Relaxed structures from a DFT study of Co on Ti's site in TiO2 (I41/amd)

They can include metastable forms and reference structures, such as a clean host or a free molecule. Learned potentials proposed many of the starting structures, and made any amorphous part.

A periodic cell (CoO48Ti23, charge -1), relaxed in r2SCAN:
72
Lattice="0 0 9.58 -7.5551 7.5551 0 -9.4438 -1.8888 4.79" pbc="T T T"
Ti -3.714 2.823 1.175
Ti -7.565 6.677 1.219
O -5.669 2.835 1.599
O -9.457 6.605 1.616
O -7.545 2.819 3.195
O -3.75 2.832 3.154
O -11.333 6.583 3.19
O -7.561 6.588 3.201
Ti -5.673 -0.943 3.59
Ti -9.436 2.801 3.645
Ti -5.654 2.842 3.565
Ti -9.452 6.599 3.623
O -5.637 0.949 3.984
O -1.885 0.935 3.99
O -13.217 4.721 3.994
O -9.438 4.692 4.032
O -5.645 4.723 3.995
O -9.444 0.943 4.083
O -9.45 -0.932 5.649
O -5.67 -0.949 5.571
O -13.231 2.837 5.571
O -9.443 2.821 5.649
O -5.662 2.846 5.569
O -9.442 6.613 5.585
Co -9.446 0.945 5.986
Ti -1.9 0.932 5.988
Ti -5.732 0.954 5.967
Ti -13.221 4.721 5.987
Ti -9.434 4.656 6.01
Ti -5.667 4.723 5.989
O -11.32 0.941 6.327
O -7.568 0.953 6.327
O -3.776 0.953 6.391
O -15.106 4.722 6.406
O -11.337 4.735 6.405
O -7.544 4.745 6.408
O -9.443 0.942 7.891
O -5.693 0.937 7.944
O -1.897 0.941 7.985
O -13.22 4.713 7.981
O -9.437 4.729 7.993
O -5.664 4.728 7.98
Ti -11.302 0.937 8.328
Ti -7.584 0.949 8.329
Ti -3.788 0.935 8.355
Ti -15.11 4.729 8.385
Ti -11.334 4.713 8.387
Ti -7.548 4.732 8.411
O -7.561 -0.942 8.78
O -11.312 2.828 8.782
O -7.547 2.841 8.78
O -3.787 2.826 8.774
O -11.34 6.608 8.784
O -7.544 6.639 8.821
O -11.317 0.942 10.339
O -7.586 0.947 10.337
O -3.8 0.932 10.359
O -15.119 4.73 10.369
O -11.338 4.715 10.369
O -7.569 4.72 10.375
Ti -7.575 -0.923 10.777
Ti -11.311 2.809 10.778
Ti -7.544 2.845 10.775
Ti -11.332 6.608 10.777
O -9.447 -0.916 11.216
O -5.675 -0.934 11.187
O -13.214 2.836 11.186
O -9.441 2.819 11.216
O -7.558 -0.933 12.773
O -11.329 2.813 12.772
Ti -9.449 -0.914 13.225
Ti -13.213 2.833 13.169

A periodic cell (CoO48Ti23, charge -1, atomic moments summing to 2 μB), relaxed in r2SCAN with forces of up to 0.25 eV/Å left:
72
Lattice="0 0 9.58 -7.5551 7.5551 0 -9.4438 -1.8888 4.79" pbc="T T T"
Ti -3.744 2.825 1.183
Ti -7.563 6.647 1.21
O -5.682 2.832 1.606
O -9.454 6.61 1.608
O -7.556 2.819 3.198
O -3.771 2.836 3.175
O -11.334 6.592 3.186
O -7.559 6.593 3.2
Ti -5.67 -0.942 3.592
Ti -9.442 2.819 3.642
Ti -5.666 2.838 3.576
Ti -9.448 6.611 3.61
O -5.641 0.947 3.986
O -1.888 0.945 3.987
O -13.215 4.72 3.994
O -9.446 4.713 4.009
O -5.654 4.723 3.998
O -9.442 0.942 4.101
O -9.451 -0.968 5.62
O -5.668 -0.947 5.574
O -13.238 2.837 5.573
O -5.668 2.844 5.578
O -9.446 2.856 5.621
O -9.439 6.626 5.577
Co -9.445 0.943 5.989
Ti -1.891 0.941 5.989
Ti -5.701 0.953 5.975
Ti -13.222 4.722 5.986
Ti -9.437 4.685 6.001
Ti -5.666 4.725 5.988
O -11.356 0.951 6.355
O -7.532 0.952 6.354
O -3.764 0.959 6.397
O -15.108 4.721 6.402
O -11.337 4.739 6.401
O -7.548 4.745 6.399
O -9.442 0.937 7.877
O -5.671 0.93 7.966
O -1.886 0.938 7.989
O -13.22 4.711 7.981
O -9.439 4.723 7.991
O -5.663 4.716 7.976
Ti -11.319 0.943 8.331
Ti -7.566 0.942 8.331
Ti -3.775 0.939 8.367
Ti -15.112 4.727 8.384
Ti -11.332 4.715 8.385
Ti -7.552 4.719 8.399
O -7.553 -0.946 8.781
O -11.314 2.831 8.781
O -7.544 2.83 8.776
O -3.78 2.828 8.776
O -11.329 6.607 8.788
O -7.536 6.616 8.8
O -11.317 0.946 10.345
O -7.589 0.944 10.342
O -3.796 0.936 10.368
O -15.12 4.731 10.372
O -11.341 4.715 10.371
O -7.576 4.708 10.369
Ti -7.571 -0.926 10.778
Ti -11.316 2.814 10.778
Ti -7.553 2.836 10.775
Ti -11.334 6.607 10.777
O -9.443 -0.911 11.212
O -5.674 -0.931 11.185
O -13.216 2.839 11.183
O -9.446 2.818 11.211
O -7.553 -0.94 12.774
O -11.331 2.814 12.773
Ti -9.442 -0.934 13.221
Ti -13.216 2.831 13.17

A periodic cell (CoO48Ti23, charge -1, atomic moments summing to 3.9 μB), relaxed in r2SCAN with forces of up to 0.11 eV/Å left:
72
Lattice="0 0 9.58 -7.5551 7.5551 0 -9.4438 -1.8888 4.79" pbc="T T T"
Ti -3.745 2.828 1.198
Ti -7.559 6.647 1.195
O -5.678 2.84 1.612
O -9.453 6.608 1.604
O -7.56 2.818 3.192
O -3.784 2.832 3.198
O -11.334 6.608 3.187
O -7.556 6.608 3.19
Ti -5.667 -0.941 3.594
Ti -9.444 2.833 3.616
Ti -5.67 2.834 3.586
Ti -9.443 6.615 3.6
O -9.436 0.943 4.035
O -5.658 0.945 3.996
O -1.883 0.949 3.992
O -13.214 4.72 3.994
O -9.443 4.726 3.987
O -5.666 4.723 3.997
O -9.451 -0.982 5.575
O -5.665 -0.949 5.576
O -13.238 2.838 5.575
O -5.668 2.842 5.581
O -9.446 2.872 5.577
O -9.453 6.622 5.572
Co -9.449 0.948 5.988
Ti -5.702 0.948 5.99
Ti -1.896 0.938 5.989
Ti -13.221 4.721 5.987
Ti -9.439 4.688 5.987
Ti -5.666 4.723 5.987
O -7.517 0.948 6.4
O -11.373 0.95 6.401
O -3.768 0.958 6.404
O -15.106 4.721 6.401
O -11.338 4.738 6.4
O -7.549 4.748 6.395
O -9.443 0.934 7.941
O -5.658 0.93 7.988
O -1.881 0.936 7.984
O -13.219 4.711 7.982
O -9.44 4.708 7.98
O -5.662 4.701 7.976
Ti -11.333 0.945 8.359
Ti -7.554 0.942 8.356
Ti -3.773 0.941 8.376
Ti -15.113 4.724 8.383
Ti -11.33 4.719 8.382
Ti -7.555 4.717 8.39
O -7.551 -0.946 8.785
O -11.314 2.832 8.785
O -7.545 2.826 8.78
O -3.764 2.829 8.786
O -11.315 6.606 8.787
O -7.536 6.603 8.778
O -11.337 0.947 10.367
O -7.568 0.944 10.365
O -3.799 0.937 10.371
O -15.112 4.727 10.37
O -11.348 4.719 10.37
O -7.568 4.713 10.362
Ti -7.565 -0.932 10.778
Ti -11.322 2.821 10.778
Ti -7.549 2.84 10.775
Ti -11.332 6.609 10.778
O -9.443 -0.934 11.189
O -5.671 -0.939 11.186
O -13.219 2.846 11.185
O -9.447 2.84 11.188
O -7.553 -0.943 12.77
O -11.332 2.814 12.77
Ti -9.441 -0.946 13.197
Ti -13.22 2.829 13.172

A periodic cell (CoO48Ti23, charge +1, atomic moments summing to 1.9 μB), relaxed in r2SCAN with forces of up to 0.13 eV/Å left:
72
Lattice="0 0 9.58 -7.5551 7.5551 0 -9.4438 -1.8888 4.79" pbc="T T T"
Ti -3.763 2.829 1.147
Ti -7.56 6.601 1.239
O -5.665 2.841 1.585
O -9.449 6.634 1.617
O -3.756 2.821 3.147
O -7.546 2.81 3.185
O -7.562 6.548 3.205
O -11.325 6.567 3.187
Ti -5.667 -0.953 3.59
Ti -9.452 2.795 3.621
Ti -5.687 2.849 3.572
Ti -9.455 6.59 3.611
O -5.623 0.949 3.98
O -1.841 0.922 3.992
O -13.21 4.721 3.99
O -5.638 4.723 3.992
O -9.434 0.94 4.108
O -9.435 4.657 4.067
O -5.677 -0.946 5.569
O -13.24 2.838 5.569
O -5.686 2.843 5.566
O -9.452 6.598 5.599
O -9.455 -0.85 5.674
O -9.45 2.739 5.668
Ti -5.666 0.951 5.932
Co -9.439 0.94 6.041
Ti -1.884 0.954 5.985
Ti -13.22 4.72 5.984
Ti -9.439 4.729 6.027
Ti -5.665 4.723 5.984
O -11.305 0.949 6.346
O -7.591 0.957 6.346
O -3.784 0.952 6.373
O -11.334 4.712 6.398
O -7.554 4.73 6.408
O -15.114 4.763 6.401
O -9.443 0.932 7.828
O -5.687 0.934 7.936
O -1.898 0.946 7.975
O -13.221 4.706 7.981
O -5.671 4.742 7.978
O -9.436 4.754 7.996
Ti -11.387 0.944 8.351
Ti -7.496 0.947 8.355
Ti -3.757 0.933 8.365
Ti -15.107 4.726 8.383
Ti -11.339 4.717 8.385
Ti -7.547 4.744 8.401
O -7.589 -0.933 8.773
O -11.277 2.816 8.773
O -3.794 2.827 8.769
O -7.575 2.852 8.78
O -11.341 6.605 8.782
O -7.547 6.673 8.855
O -11.337 0.937 10.341
O -7.579 0.952 10.338
O -3.786 0.937 10.354
O -15.13 4.736 10.37
O -11.336 4.711 10.369
O -7.569 4.737 10.39
Ti -7.554 -0.941 10.778
Ti -11.325 2.824 10.78
Ti -7.554 2.823 10.773
Ti -11.332 6.608 10.772
O -9.448 -0.898 11.22
O -5.672 -0.924 11.178
O -13.22 2.835 11.176
O -9.442 2.81 11.218
O -7.552 -0.938 12.768
O -11.332 2.803 12.766
Ti -9.432 -0.911 13.193
Ti -13.22 2.843 13.165

A periodic cell (CoO48Ti23, charge +1, atomic moments summing to 3.8 μB), relaxed in r2SCAN:
72
Lattice="0 0 9.58 -7.5551 7.5551 0 -9.4438 -1.8888 4.79" pbc="T T T"
Ti -3.786 2.832 1.167
Ti -7.557 6.577 1.237
O -5.7 2.838 1.62
O -9.446 6.643 1.608
O -7.578 2.767 3.213
O -3.792 2.829 3.196
O -11.323 6.596 3.183
O -7.561 6.56 3.197
Ti -5.653 -0.947 3.597
Ti -5.695 2.833 3.598
Ti -9.462 2.896 3.602
Ti -9.45 6.64 3.598
O -5.632 0.943 3.994
O -1.831 0.952 3.993
O -13.209 4.72 3.986
O -9.446 4.708 4.032
O -5.672 4.724 3.993
O -9.432 0.942 4.13
O -5.628 -0.953 5.574
O -9.454 -0.886 5.633
O -13.286 2.843 5.571
O -9.441 2.779 5.631
O -5.654 2.845 5.58
O -9.457 6.616 5.591
Co -9.438 0.943 5.927
Ti -5.656 0.942 5.958
Ti -1.884 0.979 5.992
Ti -13.221 4.718 5.982
Ti -5.655 4.72 5.979
Ti -9.442 4.752 6.027
O -7.487 0.949 6.378
O -11.405 0.964 6.378
O -3.749 0.966 6.407
O -11.331 4.688 6.396
O -7.556 4.72 6.4
O -15.116 4.776 6.397
O -9.443 0.93 7.747
O -5.65 0.923 7.985
O -1.864 0.977 8.004
O -13.221 4.708 7.979
O -9.436 4.748 7.988
O -5.673 4.715 7.974
Ti -7.49 0.932 8.321
Ti -11.399 0.958 8.32
Ti -3.752 0.944 8.387
Ti -15.108 4.721 8.386
Ti -11.339 4.722 8.387
Ti -7.55 4.694 8.389
O -7.593 -0.934 8.775
O -11.272 2.819 8.776
O -7.582 2.824 8.781
O -3.787 2.83 8.782
O -11.307 6.604 8.783
O -7.534 6.623 8.823
O -11.32 0.947 10.35
O -7.594 0.944 10.346
O -3.816 0.935 10.368
O -15.121 4.735 10.369
O -11.345 4.712 10.367
O -7.569 4.719 10.384
Ti -7.553 -0.935 10.772
Ti -11.329 2.82 10.773
Ti -7.559 2.796 10.781
Ti -11.341 6.61 10.768
O -9.438 -0.934 11.213
O -5.675 -0.939 11.183
O -13.217 2.849 11.184
O -9.452 2.849 11.211
O -7.553 -0.905 12.786
O -11.329 2.771 12.785
Ti -9.425 -1.008 13.178
Ti -13.234 2.836 13.173

A periodic cell (CoO48Ti23, charge +3), relaxed in r2SCAN with forces of up to 0.45 eV/Å left:
72
Lattice="0 0 9.58 -7.5551 7.5551 0 -9.4438 -1.8888 4.79" pbc="T T T"
Ti -3.882 2.829 1.153
Ti -7.52 6.438 1.271
O -5.706 2.85 1.594
O -9.394 6.788 1.604
O -3.754 2.826 3.133
O -7.576 2.739 3.186
O -7.541 6.506 3.229
O -11.296 6.552 3.16
Ti -5.643 -0.97 3.575
Ti -9.486 2.832 3.589
Ti -5.706 2.817 3.591
Ti -9.43 6.628 3.593
O -5.562 0.931 3.954
O -1.802 0.953 3.988
O -13.233 4.716 3.998
O -5.626 4.688 4.019
O -9.65 0.937 4.114
O -9.434 4.678 4.055
O -5.63 -0.965 5.565
O -13.185 2.81 5.579
O -9.347 2.783 5.648
O -5.845 2.783 5.58
O -9.465 6.635 5.587
O -8.859 -0.566 5.9
Ti -5.505 0.906 5.911
Ti -1.836 0.981 5.979
Co -9.625 1.098 6.018
Ti -13.202 4.706 5.987
Ti -5.682 4.671 5.988
Ti -9.434 4.806 6.022
O -7.862 0.448 6.115
O -11.319 0.881 6.323
O -3.762 0.989 6.345
O -15.094 4.708 6.402
O -11.305 4.659 6.393
O -7.559 4.773 6.433
O -5.831 0.951 7.8
O -9.459 1.13 7.871
O -1.928 0.939 7.965
O -13.215 4.732 7.97
O -9.437 4.821 8.005
O -5.689 4.785 7.993
Ti -7.625 0.926 8.432
Ti -3.784 0.945 8.374
Ti -11.372 0.978 8.408
Ti -15.087 4.701 8.398
Ti -11.336 4.741 8.386
Ti -7.556 4.73 8.384
O -7.614 -0.961 8.787
O -3.871 2.826 8.755
O -11.357 2.851 8.79
O -7.568 2.871 8.787
O -11.395 6.631 8.769
O -7.556 6.792 8.979
O -7.587 0.932 10.322
O -3.812 0.953 10.332
O -11.321 0.954 10.354
O -15.106 4.707 10.387
O -11.283 4.743 10.377
O -7.604 4.7 10.417
Ti -7.484 -1.013 10.773
Ti -7.601 2.775 10.787
Ti -11.364 2.867 10.778
Ti -11.281 6.626 10.772
O -9.432 -0.905 11.229
O -5.648 -0.935 11.163
O -13.245 2.777 11.174
O -9.464 2.802 11.208
O -7.533 -0.888 12.761
O -11.357 2.865 12.759
Ti -9.417 -0.859 13.118
Ti -13.241 2.838 13.165

A periodic cell (CoO48Ti23, charge +3, atomic moments summing to 3.6 μB), relaxed in r2SCAN with forces of up to 0.10 eV/Å left:
72
Lattice="0 0 9.58 -7.5551 7.5551 0 -9.4438 -1.8888 4.79" pbc="T T T"
Ti -3.837 2.833 1.133
Ti -7.549 6.553 1.261
O -5.68 2.843 1.587
O -9.442 6.646 1.612
O -3.74 2.831 3.12
O -7.555 2.753 3.199
O -7.558 6.526 3.207
O -11.319 6.575 3.188
Ti -5.652 -0.955 3.584
Ti -5.679 2.836 3.586
Ti -9.456 2.894 3.586
Ti -9.45 6.624 3.597
O -5.58 0.946 3.975
O -1.812 0.945 3.986
O -13.211 4.719 3.991
O -5.636 4.707 3.999
O -9.439 4.684 4.07
O -9.437 0.951 4.17
O -5.691 -0.944 5.579
O -13.214 2.832 5.581
O -5.707 2.824 5.573
O -9.452 6.626 5.598
O -9.455 -0.872 5.686
O -9.441 2.759 5.694
Ti -5.594 0.934 5.922
Co -9.443 0.954 5.989
Ti -1.859 0.972 5.989
Ti -13.22 4.715 5.989
Ti -5.67 4.712 5.988
Ti -9.446 4.798 6.055
O -11.264 0.947 6.289
O -7.63 0.931 6.282
O -3.764 0.955 6.377
O -11.33 4.702 6.395
O -7.56 4.705 6.403
O -15.113 4.751 6.397
O -9.442 0.942 7.805
O -5.705 0.933 7.91
O -1.885 1.002 7.992
O -13.221 4.711 7.982
O -5.678 4.737 7.981
O -9.44 4.787 8.001
Ti -7.5 0.93 8.386
Ti -3.769 0.945 8.372
Ti -11.389 0.959 8.373
Ti -15.101 4.706 8.392
Ti -11.345 4.738 8.393
Ti -7.551 4.714 8.394
O -7.612 -0.939 8.769
O -11.256 2.82 8.77
O -7.605 2.829 8.773
O -3.838 2.827 8.765
O -11.345 6.62 8.783
O -7.542 6.647 8.851
O -11.327 0.948 10.334
O -7.583 0.941 10.335
O -3.775 0.948 10.361
O -15.127 4.725 10.373
O -11.342 4.718 10.37
O -7.568 4.714 10.386
Ti -7.545 -0.959 10.778
Ti -11.339 2.84 10.774
Ti -7.571 2.809 10.773
Ti -11.327 6.613 10.774
O -9.441 -0.928 11.225
O -5.675 -0.931 11.186
O -13.218 2.83 11.186
O -9.448 2.843 11.221
O -7.564 -0.88 12.792
O -11.321 2.757 12.787
Ti -9.433 -0.999 13.179
Ti -13.236 2.846 13.162

A periodic cell (CoO48Ti23, charge -3), relaxed in r2SCAN with forces of up to 0.12 eV/Å left:
72
Lattice="0 0 9.58 -7.5551 7.5551 0 -9.4438 -1.8888 4.79" pbc="T T T"
Ti -7.555 6.685 1.145
Ti -3.677 2.808 1.264
O -5.64 2.831 1.62
O -9.438 6.654 1.597
O -3.785 2.84 3.217
O -7.543 2.87 3.182
O -11.323 6.62 3.188
O -7.541 6.617 3.181
Ti -5.659 -0.95 3.586
O -9.438 0.934 3.594
Ti -5.67 2.806 3.587
Ti -9.425 6.583 3.612
Ti -9.429 2.742 3.665
O -5.693 0.931 4.001
O -1.84 0.953 4.001
O -13.202 4.712 4.008
O -9.407 4.745 3.964
O -5.642 4.716 4.002
O -9.435 -0.926 5.45
O -9.45 2.83 5.526
O -5.65 -0.959 5.577
O -13.176 2.819 5.605
O -5.735 2.821 5.598
O -9.491 6.604 5.569
Ti -5.78 0.922 6.044
Ti -1.922 0.921 5.984
Ti -9.436 4.622 5.95
Ti -13.216 4.714 5.989
Ti -5.651 4.711 5.998
O -7.606 0.791 6.445
O -3.804 0.947 6.383
O -15.107 4.735 6.379
O -11.327 4.718 6.402
O -7.55 4.749 6.398
Co -9.44 0.541 6.545
O -11.284 0.793 6.455
O -1.904 0.896 7.95
O -5.658 0.975 7.993
O -9.445 4.633 7.993
O -5.646 4.738 7.977
O -13.231 4.762 7.964
O -9.444 1.34 8.271
Ti -11.276 0.931 8.391
Ti -7.613 0.94 8.394
Ti -3.783 0.947 8.362
Ti -15.116 4.706 8.386
Ti -11.324 4.697 8.388
Ti -7.556 4.721 8.392
O -7.579 -0.943 8.793
O -3.725 2.833 8.796
O -11.477 2.865 8.817
O -7.405 2.861 8.818
O -11.327 6.612 8.785
O -7.568 6.583 8.77
O -11.341 0.941 10.42
O -7.538 0.937 10.417
O -3.802 0.94 10.362
O -15.071 4.706 10.356
O -11.331 4.74 10.379
O -7.544 4.741 10.385
Ti -7.577 -0.928 10.777
Ti -11.278 2.821 10.786
Ti -7.53 2.869 10.778
Ti -11.322 6.615 10.772
O -9.44 -1.018 11.112
O -9.432 2.881 11.109
O -5.651 -0.947 11.185
O -13.219 2.809 11.202
O -7.536 -1.008 12.747
O -11.323 2.878 12.761
Ti -9.445 -0.871 13.14
Ti -13.2 2.807 13.174

A periodic cell (CoO48Ti23, charge -3, atomic moments summing to 3.9 μB), relaxed in r2SCAN with forces of up to 0.18 eV/Å left:
72
Lattice="0 0 9.58 -7.5551 7.5551 0 -9.4438 -1.8888 4.79" pbc="T T T"
Ti -3.741 2.828 1.212
Ti -7.568 6.66 1.18
O -5.666 2.829 1.614
O -9.446 6.599 1.602
O -3.792 2.833 3.207
O -7.55 2.85 3.184
O -11.332 6.611 3.187
O -7.551 6.628 3.189
Ti -5.671 -0.951 3.59
Ti -9.436 2.784 3.614
Ti -5.653 2.823 3.582
Ti -9.438 6.599 3.603
O -9.452 0.952 3.883
O -5.675 0.943 3.999
O -1.909 0.948 3.999
O -13.221 4.725 4
O -9.438 4.744 3.978
O -5.667 4.725 3.999
O -9.431 -0.995 5.559
O -5.661 -0.953 5.579
O -13.228 2.837 5.58
O -5.672 2.836 5.585
O -9.429 2.895 5.558
O -9.453 6.619 5.57
Co -9.451 0.956 5.973
Ti -5.715 0.954 6.006
Ti -1.899 0.951 5.988
Ti -13.226 4.723 5.989
Ti -9.439 4.693 5.977
Ti -5.67 4.729 5.99
O -11.379 0.915 6.415
O -7.517 0.907 6.416
O -3.78 0.942 6.404
O -15.103 4.71 6.398
O -11.341 4.733 6.398
O -7.553 4.749 6.394
O -5.663 0.95 7.998
O -1.891 0.931 7.979
O -13.226 4.725 7.977
O -9.451 4.713 7.983
O -5.664 4.72 7.978
O -9.448 0.969 8.085
Ti -11.274 0.936 8.359
Ti -7.578 0.946 8.358
Ti -3.773 0.936 8.373
Ti -15.108 4.725 8.386
Ti -11.315 4.71 8.386
Ti -7.545 4.718 8.39
O -7.539 -0.951 8.792
O -11.359 2.836 8.791
O -7.538 2.83 8.784
O -3.765 2.834 8.787
O -11.335 6.605 8.787
O -7.558 6.6 8.767
O -11.338 0.944 10.387
O -7.542 0.942 10.385
O -3.793 0.937 10.373
O -15.1 4.718 10.37
O -11.334 4.721 10.371
O -7.547 4.716 10.362
Ti -7.577 -0.921 10.779
Ti -11.328 2.828 10.779
Ti -7.561 2.845 10.777
Ti -11.342 6.614 10.778
O -9.445 -0.961 11.171
O -5.662 -0.959 11.186
O -13.222 2.834 11.185
O -9.439 2.84 11.167
O -7.55 -0.96 12.765
O -11.333 2.857 12.763
Ti -9.446 -0.922 13.198
Ti -13.211 2.816 13.17

A periodic cell (CoO48Ti23, charge -2, atomic moments summing to 3 μB), relaxed in r2SCAN with forces of up to 0.13 eV/Å left:
72
Lattice="0 0 9.58 -7.5551 7.5551 0 -9.4438 -1.8888 4.79" pbc="T T T"
Ti -3.745 2.829 1.212
Ti -7.561 6.667 1.175
O -5.685 2.84 1.617
O -9.451 6.606 1.602
O -3.805 2.833 3.213
O -7.563 2.85 3.186
O -11.336 6.608 3.184
O -7.555 6.628 3.186
Ti -5.668 -0.939 3.591
Ti -9.44 2.787 3.614
Ti -5.666 2.831 3.586
Ti -9.439 6.6 3.603
O -9.442 0.943 3.904
O -5.677 0.943 3.995
O -1.909 0.944 3.997
O -13.217 4.72 3.996
O -9.445 4.733 3.98
O -5.672 4.73 3.998
O -9.45 -0.971 5.562
O -5.653 -0.952 5.574
O -13.247 2.84 5.575
O -5.66 2.845 5.582
O -9.441 2.86 5.563
O -9.448 6.613 5.571
Co -9.447 0.946 6.023
Ti -5.7 0.949 6.002
Ti -1.895 0.934 5.987
Ti -13.222 4.722 5.985
Ti -9.439 4.666 5.966
Ti -5.668 4.724 5.986
O -11.408 0.948 6.424
O -7.481 0.944 6.424
O -3.76 0.947 6.407
O -15.106 4.726 6.399
O -11.337 4.729 6.397
O -7.549 4.743 6.393
O -5.638 0.936 8.002
O -1.88 0.916 7.975
O -13.22 4.715 7.976
O -9.442 4.692 7.975
O -5.663 4.706 7.974
O -9.443 0.938 8.07
Ti -11.306 0.935 8.353
Ti -3.776 0.943 8.377
Ti -7.578 0.95 8.354
Ti -15.114 4.729 8.382
Ti -11.328 4.712 8.382
Ti -7.558 4.73 8.391
O -7.528 -0.947 8.79
O -11.343 2.835 8.79
O -7.528 2.832 8.787
O -3.752 2.832 8.787
O -11.312 6.602 8.787
O -7.543 6.598 8.771
O -11.347 0.945 10.382
O -7.551 0.944 10.383
O -3.801 0.933 10.372
O -15.109 4.725 10.367
O -11.346 4.72 10.367
O -7.563 4.72 10.361
Ti -7.566 -0.925 10.776
Ti -11.321 2.815 10.777
Ti -7.55 2.845 10.776
Ti -11.331 6.609 10.777
O -9.439 -0.945 11.171
O -5.665 -0.946 11.185
O -13.224 2.847 11.186
O -9.45 2.844 11.172
O -7.548 -0.966 12.761
O -11.339 2.843 12.761
Ti -9.445 -0.903 13.193
Ti -13.218 2.826 13.172

A periodic cell (CoO48Ti23, atomic moments summing to 1 μB), relaxed in r2SCAN with forces of up to 0.20 eV/Å left:
72
Lattice="0 0 9.58 -7.5551 7.5551 0 -9.4438 -1.8888 4.79" pbc="T T T"
Ti -3.738 2.821 1.167
Ti -7.56 6.668 1.236
O -5.656 2.834 1.59
O -9.459 6.606 1.618
O -3.732 2.825 3.139
O -7.54 2.781 3.194
O -11.336 6.585 3.191
O -7.561 6.586 3.202
Ti -5.673 -0.951 3.592
Ti -5.646 2.833 3.57
Ti -9.434 2.877 3.627
Ti -9.457 6.623 3.614
O -5.626 0.943 3.984
O -1.882 0.935 3.993
O -13.211 4.715 3.991
O -9.429 4.699 4.025
O -5.646 4.711 3.993
O -9.438 0.935 4.159
O -5.685 -0.952 5.572
O -9.451 -0.935 5.64
O -13.219 2.83 5.571
O -9.446 2.818 5.627
O -5.668 2.837 5.566
O -9.451 6.606 5.59
Co -9.449 0.938 5.939
Ti -5.72 0.945 5.96
Ti -1.907 0.93 5.988
Ti -13.22 4.715 5.988
Ti -9.435 4.671 6.032
Ti -5.666 4.717 5.99
O -11.278 0.936 6.326
O -7.611 0.951 6.323
O -3.791 0.953 6.381
O -15.105 4.713 6.406
O -11.337 4.734 6.408
O -7.543 4.739 6.41
O -9.442 0.932 7.862
O -5.709 0.928 7.93
O -1.902 0.958 7.986
O -13.22 4.704 7.986
O -9.433 4.717 7.994
O -5.659 4.719 7.982
Ti -11.302 0.945 8.34
Ti -7.588 0.926 8.341
Ti -3.8 0.932 8.358
Ti -15.105 4.714 8.387
Ti -11.339 4.714 8.389
Ti -7.54 4.695 8.411
O -7.558 -0.952 8.782
O -11.304 2.825 8.784
O -7.543 2.829 8.781
O -3.795 2.82 8.774
O -11.336 6.606 8.782
O -7.546 6.626 8.819
O -11.309 0.937 10.337
O -7.602 0.94 10.332
O -3.8 0.931 10.356
O -15.119 4.722 10.373
O -11.341 4.711 10.373
O -7.567 4.716 10.38
Ti -7.564 -0.935 10.774
Ti -11.317 2.812 10.775
Ti -7.547 2.841 10.776
Ti -11.331 6.606 10.777
O -9.452 -0.934 11.216
O -5.68 -0.938 11.186
O -13.208 2.831 11.188
O -9.437 2.832 11.212
O -7.567 -0.914 12.78
O -11.314 2.777 12.781
Ti -9.452 -0.994 13.193
Ti -13.211 2.831 13.169

A periodic cell (CoO48Ti23, atomic moments summing to 2.9 μB), relaxed in r2SCAN with forces of up to 0.13 eV/Å left:
72
Lattice="0 0 9.58 -7.5551 7.5551 0 -9.4438 -1.8888 4.79" pbc="T T T"
Ti -3.762 2.826 1.185
Ti -7.559 6.616 1.238
O -5.679 2.838 1.611
O -9.451 6.631 1.613
O -7.559 2.788 3.201
O -3.764 2.833 3.176
O -11.333 6.589 3.187
O -7.56 6.59 3.197
Ti -5.671 -0.942 3.597
Ti -5.649 2.832 3.586
Ti -9.439 2.896 3.611
Ti -9.459 6.643 3.608
O -5.634 0.945 3.99
O -1.882 0.945 3.999
O -13.212 4.72 3.994
O -9.438 4.716 4.019
O -5.662 4.724 3.995
O -9.44 0.942 4.097
O -9.453 -0.919 5.609
O -5.658 -0.948 5.577
O -13.25 2.839 5.575
O -9.447 2.809 5.608
O -5.659 2.842 5.576
O -9.45 6.61 5.591
Co -9.45 0.941 5.876
Ti -5.685 0.948 5.977
Ti -1.894 0.952 5.997
Ti -13.22 4.72 5.985
Ti -9.438 4.708 6.028
Ti -5.657 4.723 5.984
O -11.357 0.953 6.365
O -7.532 0.958 6.364
O -3.766 0.965 6.4
O -15.111 4.749 6.401
O -11.334 4.717 6.401
O -7.55 4.726 6.404
O -9.443 0.933 7.84
O -5.676 0.925 7.967
O -1.882 0.959 7.993
O -13.22 4.709 7.982
O -9.436 4.72 7.988
O -5.662 4.72 7.977
Ti -7.583 0.934 8.324
Ti -11.306 0.956 8.329
Ti -3.794 0.946 8.376
Ti -15.105 4.724 8.392
Ti -11.34 4.722 8.392
Ti -7.54 4.69 8.398
O -7.557 -0.941 8.788
O -11.308 2.828 8.788
O -7.543 2.83 8.788
O -3.786 2.829 8.78
O -11.317 6.606 8.786
O -7.54 6.614 8.809
O -11.3 0.943 10.354
O -7.608 0.947 10.352
O -3.808 0.938 10.367
O -15.119 4.729 10.373
O -11.346 4.718 10.373
O -7.566 4.724 10.381
Ti -7.564 -0.925 10.775
Ti -11.321 2.811 10.776
Ti -7.552 2.818 10.786
Ti -11.34 6.606 10.775
O -9.444 -0.942 11.203
O -5.676 -0.932 11.187
O -13.215 2.842 11.186
O -9.444 2.855 11.2
O -7.559 -0.918 12.78
O -11.324 2.789 12.778
Ti -9.448 -1.01 13.188
Ti -13.216 2.832 13.175
